Simulation summary

According to DFT-PBEsol, LiLaPd in P6̄2m has a volume of 21.6 Å³ per atom. According to DFT-PBEsol, Sc₂Ni₂Zn in Immm (biaxial ε_∥ = -2.25%, (010) plane) has a theoretical band gap of 0.00 eV. At the DFT-r2SCAN level, RuRh₃Co₂ in P3m1 shows a volume of 13.0 Å³ per atom. According to DFT-HSE06, MnGe in P6/mmm (spins ferromagnetic) has a theoretical band gap of 0.00 eV. Measurements on MnGe (P213) find a band gap of 0 eV (a metal, no gap). At the DFT-PBEsol level, Ta₇Co in I4/mmm shows a volume of 16.7 Å³ per atom. At the MN15 level, MgBeSi₂As₄ in I4̄ shows a theoretical smallest direct gap of 2.972 eV. According to DFT-PBEsol, W₃Au in Pm3̄n has a volume of 15.8 Å³ per atom. At the DFT-PBEsol level, YNi2 in Fd-3m shows a density of states within about 0.2 eV of the Fermi level of 0.514 states/eV per atom. At the SCAN level, lead metasilicate in Pmmn shows an onset of strong absorption (10 per μm) of 4.275 eV, a reflectance at 589 nm of 13.44 %, a refractive index at 589 nm of 2.157, an extinction coefficient at 589 nm of 0.000, a refractive index at 193 nm of 2.207 and an extinction coefficient at 193 nm of 0.985. Measurements on PbSiO3 (monoclinic) find a refractive index of 1.961 (at 589 nm, single value). According to DFT-PBEsol, Ca₄Au₄AlCd in Pmmm has a volume of 23.3 Å³ per atom. At the DFT-HSE06 level, BiCuO₂ in R3̄m shows a theoretical smallest direct gap of 2.993 eV, a hole mass (harmonic mean over directions) of 1.313 m_e, a shear modulus (Hill average) of 24.47 GPa, a Young's modulus (Hill average) of 68.32 GPa, an elastic constant C11 of 146.9 GPa and an elastic constant C12 of 70.04 GPa. According to rVV10, cobalt distannide in I4/mcm has a theoretical band gap of 0.00 eV. According to PET-OMat-S (machine-learned potential), WCo₇ in Fm3̄m has a volume of 11.3 Å³ per atom. According to DFT-HSE06, CdPtF₆ in P3̄1c (remark: doubtful) has a hole mass (harmonic mean over directions) of 5.963 m_e. According to DFT-r2SCAN, Cd₃Hg₂Se₅ in R3m has a formation energy of -0.55 eV per atom. According to DFT-HSE06, CaNiGe₂ in Cmcm has a density of states within about 0.2 eV of the Fermi level of 0.303 states/eV per atom. At the SCAN+rVV10 level, BaCaTaNbO₆ in F4̄3m shows a formation energy of -3.15 eV per atom. At the vdW-DF3-opt2 level, ZrTe in P63mc (remark: doubtful: it includes the strain energy of another functional's geometry) shows an energy relative to the I41md structure of 567.3 meV/atom. According to DFT (LDA), CuInI₄ in C2/m (under 2 GPa) has a volume of 29.5 Å³ per atom. According to WC, KIBr₂ in P6₃/mmc has a formation energy of -1.20 eV per atom. According to DFT-r2SCAN, La₃In₂Ga in P3̄m1 has a density of states within about 0.2 eV of the Fermi level of 0.457 states/eV per atom. At the DFT-HSE06 level, Ca3Mn2FeO9 in P3m1 shows a largest spin moment on one atom of 3.544 μB. At the DFT-PBEsol level, VTiTaGe₃ in Imm2 shows a formation energy of -0.15 eV per atom. According to MS-B86bl, TaPtSe4 in P-3m1 (P-3m1 order with 50% unlike pairs) has a theoretical band gap of 0.00 eV. At the SOGGA level, NiFe₆Ge₆ in Immm shows a density of states within about 0.4 eV of the Fermi level of 0.863 states/eV per atom, a spin polarisation near the Fermi level of -43.83 % and a largest spin moment on one atom of 1.737 μB. At the r2SCAN+D3(BJ) level, TeSO₄ in C2/c (under 4 GPa) (remark: doubtful) shows a hole mass (harmonic mean over directions) of 3.420 m_e. According to vdW-DF-C09, cubic barium metaplumbate has a density of states within about 0.2 eV of the Fermi level of 0.454 states/eV per atom. According to B1WC, C₈H₇ClO₂Ru in P1̄ (biaxial ε_∥ = +2%, (001) plane) has a theoretical smallest direct gap of 3.991 eV. At the PBEsol+DMFT level, CrPt₁₂Zn₃ in P4/mmm (biaxial ε_∥ = -0.5%, (001) plane) shows a largest lasting moment of a d shell in the paramagnet of 3.418 μB and a largest instantaneous moment of a d shell of 3.692 μB. At the DFT-HSE06 level, Cd₂Sn₃O₈ in C2/m (remark: doubtful: it includes the strain energy of another functional's geometry) shows a formation energy of -1.52 eV per atom. According to PET-OMat-S (machine-learned potential), Cu5Al3 in P3m1 (remark: without LO-TO splitting) has a highest zone-center phonon of 340 cm⁻¹. According to HSE06+D3(BJ), CuGaSeTe in R3m has a volume of 23.1 Å³ per atom.